Calculated properties

Cd-Sc-Ir compound CdSc4Ir2 in R-3m, rhombohedral by r2SCAN meta-GGA → bulk modulus 115 GPa
V2N (vanadium nitride) in P42/mnm, tetragonal by HSE06 hybrid DFT → calculated band gap 0.0 eV
CrBiO3 in Pm-3m, on the lattice of TiBiO3 by r2SCAN meta-GGA → density of states within about 0.2 eV of the Fermi level 0.065 states/eV per atom, spin polarisation near the Fermi level 87.01 %, largest spin moment on one atom 2.495 μB; vs experimental value: unstrained CrBiO3 (monoclinic distorted perovskite, C2/c): ordered moment = 2.55 μB (powder, for Cr, neutron diffraction)
LaGa2Si2 in P-3m1 by optB88-vdW → volume 22 Å³ per atom
ZrRu2N in P4/nmm by GGA-PBEsol → lowest optical phonon at the zone centre (negative if imaginary) 86.15 cm⁻¹
Hf5NbAl2C4 in P3m1, on the lattice of Ti5NbAl2C4 by GGA-PBEsol → mean distance to the nearest neighbour 2.243 Å, mean distance from the Hf site to its first shell of neighbours 2.182 Å
V2MoTe6 (vanadium molybdenum telluride) in P-1, triclinic by r2SCAN meta-GGA (remark: doubtful) → magnetic moment 0.2 μB per atom
Ag-In compound AgIn in P4mm, tetragonal, started as P4mm by r2SCAN meta-GGA → lattice constant a 3.104 Å, lattice constant c 12.97 Å, density 8.876 g/cm³, mean distance to the nearest neighbour 2.994 Å, shortest distance from Ag to another atom 2.900 Å
Mo-Ru-Al compound Mo4Ru5Al in P4/mmm, tetragonal by BEEF-vdW → volume 15 Å³ per atom
GeSe2 in I-42d by PET-OMat-S (machine-learned potential) → volume 30 Å³ per atom
C8H6As2O2Te4 in P-1, triclinic, at 1.5 GPa by optB86b-vdW → density of states within about 0.4 eV of the Fermi level 0.133 states/eV per atom
AgBGeSe4 in I-4, tetragonal by r2SCAN meta-GGA (remark: doubtful) → electron effective mass 0.20 electron masses